Simulation summary

## BaSiP2O8 [C2/m]
HSE06 results
calculated least direct gap: 7.47 eV
calculated band gap with spin-orbit coupling: 7.40 eV

## Zr2RhAu3 intermetallic [P4mm]
r²SCAN results
surface energy of the lowest termination of the easiest face: 1.11 J/m²
work function of the lowest termination of the easiest face: 4.47 eV

## HfBi2 intermetallic [Pnnm]
r²SCAN results
formation energy: -0.2 eV/atom

## Zr2AuIn intermetallic [P4/mmm]
r²SCAN results
net magnetic moment: 0.0 μB/atom

## spinel magnesium scandium selenide, interstitial H atom
r2SCAN+rVV10, against HSE06's band edges results
defect's deepest level, from the nearer band edge: 0.54 eV
defect's donor level, below the conduction-band bottom: 0.54 eV
defect's acceptor level, above the valence-band top: 1.48 eV

## bismuth iron oxide Bi2Fe4O9 [Pbam]
r²SCAN results
formation energy: -1.6 eV/atom

## GdICl2 [P21/m]
PBEsol ΔSCF, scaled to measurement results
estimated energy of Ce³⁺'s lowest 4f-5d absorption: 3.46 eV

## barium silver germanide BaAg2Ge2 [I4/mmm], (103)-oriented surface
r²SCAN results
surface energy: 0.7 J/m2

## zirconium niobium carbide Zr2Nb2C3 [C2/m], (001)-oriented surface
r²SCAN results
adsorption energy of whole H2O in r2SCAN: -1.02 eV

## nickel silicide Ni5Si3 [P63/mcm], (10-12)-oriented surface, spin polarisation off
r²SCAN results
work function: 4.9 eV

## Si2Te [I-42m], (310) surface
r2SCAN+rVV10 results
surface energy: 0.7 J/m2

## (02-21) TaCu3Se3S surface [R3m]
r²SCAN results
remark: may be polar
surface energy: 0.7 J/m2